At the r2SCAN meta-GGA level, AcHf4N6 in Cmcm shows a calculated band gap of 0.00 eV. When KZnAs (P63/mmc) is measured, the volume is 26.43 Å³/atom (diffraction). According to r2SCAN meta-GGA, KZnAs in P63/mmc has a volume of 26.2 Å³/atom. At the r2SCAN+rVV10 level, the (201) surface of AgSe2 in Pa-3 shows a surface energy of 0.55 J/m2. At the r2SCAN meta-GGA level, DyPdGe in Imm2 shows a mean energy of a set of vacancies of 1.74 eV.